the Sn2Ni (100) surface [#62] (10.1 Å film) was studied in OFR2, where its work function equals 4.28 eV.

A neutral gallium vacancy (site 2 of 4) in Al2Ga4P5As [#156] (36-atom cell) was studied in r²SCAN, where its largest spin moment on one atom equals 0.321 μB.

A neutral zirconium vacancy in BiZr [#198] (32-atom cell, Zr-rich) was studied in SevenNet-l3i5 (machine-learned potential), where its formation energy equals 0.94 eV.

the Sn4In2NiSc2 (110) surface [#65] (12.4 Å film) was studied in r²SCAN, where its work function equals 4.09 eV.

the CoRu3 (10-10) surface [#194] (9.1 Å film) was studied in PBEsol+SOC, where its density of states within about 0.2 eV of the Fermi level equals 1.456 states/eV per atom, its largest spin moment on one atom equals 0.922 μB and its largest orbital moment on one atom, in size equals 0.055 μB.

Within GGA-PBEsol, As substituting for Sn (site 2 of 8) in Sn8Ge3Si5 [Pm] (1 in 16) is found to have a substitution energy of 0.11 eV.

Within PBEsol+DMFT, H4FeO2Br2 [C2/m] is found to have a largest lasting moment of a d shell in the paramagnet of 3.869 μB and a largest instantaneous moment of a d shell of 3.887 μB.

Within r²SCAN, the Al2WV3C2 (11-20) surface [#156] (4.4 Å film) is found to have a surface energy of 2.78 J/m².

Within PET-OMAD-S (machine-learned potential), HfTe4 [#124] is found to have an elastic constant C44 of 14.16 GPa, a Poisson's ratio (Hill average) of 0.210, a longitudinal speed of sound in a polycrystal of 2.959 km/s, a transverse speed of sound in a polycrystal of 1.794 km/s and an elastic Debye temperature of 188.5 K.

Within r²SCAN, SrSbVO5 [#2] is found to have a hole mass (harmonic mean over directions) of 1.475 m_e.

Within r²SCAN, the (100) surface of MnFe2Ni [I4/mmm] (3.5 Å film) is found to have a work function of 4.07 eV.

In2Ga3As2Sb3 [Imm2] was studied in rev-vdW-DF2 (remark: doubtful: it includes the strain energy of another functional's geometry), where its formation energy equals -0.13 eV per atom.

A neutral Nb vacancy in Nb3Sb [Pm-3n] (32-atom cell) was studied in GGA-PBEsol (remark: doubtful: the average over energy may be far from the value at the Fermi level itself, and can even change the other way), where its density of states within about 0.4 eV of the Fermi level equals 0.694 states/eV per atom.

Within r²SCAN, Zr6C3O2 [#12] is found to have a volume of 13.8 Å³ per atom.

Within r²SCAN, the Mo2C (010) surface [#58] (7.8 Å film) is found to have a mean distance to the nearest neighbour of 2.073 Å, a distance between the film's outermost nuclei of 6.394 Å and a shortest distance between two atoms of 2.018 Å.

Pt4NiSc [#65] was studied in r²SCAN, where its density of states within about 0.4 eV of the Fermi level equals 0.784 states/eV per atom.

Within HSE03, a neutral selenium vacancy (site 3 of 7) in Sn3TaSSe7 [#6] (24-atom cell) is found to have a density of states within about 0.4 eV of the Fermi level of 0.261 states/eV per atom.

Within HSEsol, the HgSnS2 (001) surface [#2] (9.2 Å film) is found to have a calculated smallest direct gap of 1.300 eV.

the SnNb2Hf (100) surface [#11] (8.5 Å film) was studied in r²SCAN, where its surface energy equals 2.15 J/m².

Within r²SCAN, the MnPdSrGe2 (100) surface [#119] (6.4 Å film) (remark: doubtful: it includes the strain energy of another functional's geometry) is found to have a surface energy of 1.17 J/m².

the Zn2Pt3 (110) surface [#123] (7.9 Å film) was studied in r²SCAN, where its mean distance to the nearest neighbour equals 2.627 Å, its distance between the film's outermost nuclei equals 6.247 Å and its shortest distance between two atoms equals 2.584 Å.

the RhNb4Ti4 (110) surface [#139] (13.6 Å film) was studied in r²SCAN, where its surface energy equals 2.18 J/m².

Hafnium on the zirconium site in ZrPbTl2Se4 [#15] (1 in 4) was studied in HSE, where its calculated widest gap near the Fermi level equals 1.164 eV and its calculated gap between filled and empty levels equals 1.164 eV.

Bismuth on the iridium site in A15 IrCr3 (1 in 8) was studied in HSE, where its substitution energy equals 2.58 eV.

Molybdenum on the aluminum site in chalcopyrite AlCuTe2 (1 in 8) was studied in RS-DDH, where its calculated widest gap near the Fermi level equals 0.850 eV, its calculated gap between filled and empty levels equals 0.850 eV, its net spin moment of the cell equals 1 μB and its largest spin moment on one atom equals 0.846 μB. Measurements on undoped AlCuTe2 (I-42d) find a band gap of 2.06 eV.

NiCs2Cl5 [#107] was studied in HSE, where its formation energy equals -1.50 eV per atom.

A (010) film of Hf2S3 (about 11 Å thick, with Te for the outermost S) was studied in HSE, where its work function equals 4.07 eV.

The (010) surface of LaYO4 [Cm] (4.0 Å film) was studied in GGA-PBEsol, where its ionization potential equals 4.48 eV.

Ta substituting for Nb in 1T-NbS2 [P-3m1] (1 in 9) was studied in HSE06+D3(BJ), where its density of states within about 0.4 eV of the Fermi level equals 0.387 states/eV per atom.

Within BEEF-vdW, a neutral iron vacancy in FeCa3N3 [#176] (28-atom cell, from the pure elements) (remark: doubtful: it includes the strain energy of another functional's geometry) is found to have a formation energy of 3.44 eV.

Within GGA-PBEsol, the neutral silicon self-interstitial in CoLa2Si [#160] (28-atom cell) is found to have a density of states within about 0.4 eV of the Fermi level of 1.141 states/eV per atom.

La3SbO3 [C2/m] was studied in r²SCAN, where its formation energy equals -3.14 eV per atom.